First-principles data

compound	symmetry	case	method	remark	highest optical phonon frequency at Γ [1/cm]	experimental value
GaInS$_{3}$	Cmc2$_{1}$	under uniaxial strain of -2% in the [100] direction	MACE-MPA-0+D3(BJ) (machine-learned potential)	without LO-TO splitting	372	-
GaInSTe	Pm	(001) biaxial strain, ε$_{∥}$ = +2%, ε$_{⊥}$ = 0	GGA-PBEsol	without LO-TO splitting	314	-
Ti$_{2}$WHfC$_{4}$	R3m	-	r²SCAN	without LO-TO splitting	730	-
InAlO3	C2/m	-	MACE-MPA-0+D3(BJ) (machine-learned potential)	without LO-TO splitting	734	-
bismuth thiobromide (BiSBr)	P2$_{1}$/m	+0.8% (100) biaxial strain	HSE06+D3	without LO-TO splitting	283	unstrained BiSBr (Pnma): highest zone-centre phonon = 286.7 cm⁻¹ (Raman spectroscopy)
Ga$_{5}$P$_{4}$Sb	Imm2	+0.5% (100) biaxial strain	PET-MAD-S 1.6 (machine-learned potential)	without LO-TO splitting	370	-
RuCr$_{4}$	I4/m	-2% (001) biaxial strain	GGA-PBEsol	without LO-TO splitting	331	-
MoTl$_{2}$O$_{2}$S$_{2}$	C2/c	-	r²SCAN	without LO-TO splitting	861	-
AlB$_{3}$As$_{4}$	R3m	external pressure of 10 GPa	GGA-PBEsol	without LO-TO splitting	723	-
V$_{3}$NbC$_{4}$	Pm$\bar{3}$m	-	GGA-PBEsol	without LO-TO splitting	736	-
Hg$_{2}$Cu$_{4}$SiGeS$_{8}$	Pm	under uniaxial strain of -1% in the [100] direction	CHGNet 0.3.0 (machine-learned potential)	without LO-TO splitting	364	-
TiHfS2Se2	P-3m1	at 6 GPa	HSE06+D3(BJ)	without LO-TO splitting	375	-
GeSi$_{5}$	P3m1	-	GGA-PBEsol	without LO-TO splitting	498	-
Mg2Cd3S4Se	Imm2	-0.75% biaxial strain in the (001) plane	r²SCAN	without LO-TO splitting	377	-
Pd$_{2}$Pt$_{2}$Co	I4mm	-	EAM (force field)	without LO-TO splitting	243	-
In$_{4}$SeS$_{3}$	Cm	-	rVV10	without LO-TO splitting	284	-